We ran HSE06 on Bi_Se in ScFrSe2 in P6_3/mmc (1/16 substitution) and found that its computed largest spacing between adjacent energy levels near the Fermi level is 1.071 eV and its computed HOMO-LUMO gap is 0.000 eV.
When a neutral O interstitial in Mg6RhAg2 in P-3m1 (36-atom cell, from the pure elements) is calculated with SevenNet-l3i5 (machine-learned potential), the formation energy is -4.12 eV.
We ran HSE06+D3(BJ) on a neutral C interstitial in CuN3C3H4Cl in P-1 (24-atom cell, from the pure elements) (remark: doubtful: it includes the strain energy of another functional's geometry) and found that its formation energy is 3.76 eV.
When Al6RuSi2 in P-62m is calculated with HSE06 (remark: doubtful: it includes the strain energy of another functional's geometry), the formation energy from the elements is -0.24 eV per atom.
When La_i^0 in AlPd4La in Cmmm (supercell size: 36 atoms) is calculated with r2SCAN+SOC, the DOS within ~0.4 eV of EF is 0.429 states/eV per atom.
When a (110) slab of Ti6C5 in C2/m (4.4 Å thick film) is calculated with LDA, the DOS within ~0.2 eV of EF is 0.765 states/eV per atom.
When chromium monosilicide (CrSi) in P4/nmm is calculated with PET-OMat-S (machine-learned potential), the mean atomic volume is 11.8 Å³/atom. In experiments on CrSi (P213), the volume is 12.33 Å³/atom (diffraction).
When Mo4Nb in Fmmm is calculated with HISS, the computed bandgap energy is 0.00 eV.
When O_F (2-fold site) in AlIn2F6 in C2/m (4.17% O-doped) is calculated with r2SCAN (remark: doubtful: the cells may differ in a second way, such as a distortion that only some of them made, so their differences needn't come from the stated change), the avg. dopant–NN distance is 1.755 Å.
When Va_Ba^0 in In4AuBa2Ge3 in P-4m2 (supercell size: 30 atoms) is calculated with r2SCAN, the DOS within ~0.4 eV of EF is 0.373 states/eV per atom.
When Li_Si in 3C-carborundum in F-43m (1/27 substitution) is calculated with PBEsol+SOC, the net spin magnetisation per cell is 1.071 μB, the largest on-site spin moment is 0.100 μB and the highest atom-resolved orbital moment mL in absolute value is 0.000 μB.
We ran r2SCAN on W_Mo^0 in ordered Ta3W0.5Mo0.5 in I4/mmm (32-atom supercell, referenced to the pure elements) and found that its formation energy is 0.22 eV.
We ran LDA on AlGaInScN4 in Pm and found that its mixing energy relative to ScIn2AlN4 and ScGa2AlN4 in the Pm structure is 33.76 meV/atom.
When GaRuF6 in R-3 is calculated with mBJ, the largest on-site spin moment is 0.906 μB.
We ran PBEsol on Co_Pt in pyrite-type platinum diphosphide (1/8 substitution) and found that its energy of substitution is 0.94 eV.
We ran HSE06 on a (001) slab of AuYSi in Pnma (15.4 Å thick film) and found that its E_vac − EF is 3.05 eV.
We ran PET-OMAD-S (machine-learned potential) on BaPd2Ge in R-3m and found that its bulk modulus is 64 GPa.
When MgCa2O3 in P-3m1 is calculated with HSE06, the computed largest spacing between adjacent energy levels near the Fermi level is 5.731 eV and the computed HOMO-LUMO gap is 5.731 eV.
We ran HSE06@PBE on sphalerite-type cadmium(II) selenide and found that its computed bandgap energy is 1.34 eV. When CdSe (F-43m) is measured, the band gap is 1.7 eV (sphalerite, 300 K, direct).
When Ni_Co in CoFe5Si2 in P-4m2 (1/4 substitution) is calculated with PBEsol+DMFT, the max. long-lived d moment (PM state) is 2.393 μB and the largest unscreened (instantaneous) d-shell local moment is 2.643 μB.
When the (11-20) surface of Fe2CoNi in R3m (6.2 Å film) is calculated with LDA (remark: doubtful: the cells may differ in a second way, such as a distortion that only some of them made, so their differences needn't come from the stated change), the E_vac − EF is 4.06 eV.
When Al2AuRh2MnTi2 in P-4m2 is calculated with TM, the DOS within ~0.4 eV of EF is 0.402 states/eV per atom.
We ran PBEsol+DMFT on Fe_Cr in Al3Cr in I4/mmm (1/8 substitution) and found that its max. long-lived d moment (PM state) is 1.826 μB and its largest unscreened (instantaneous) d-shell local moment is 2.564 μB.
When Mg_Pd^0 in CuPdMgO4 in Imma (supercell size: 28 atoms) is calculated with r2SCAN, the mean radial displacement of the defect's first coordination shell (positive outward) is 0.059 Å and the maximum host-atom displacement is 0.231 Å.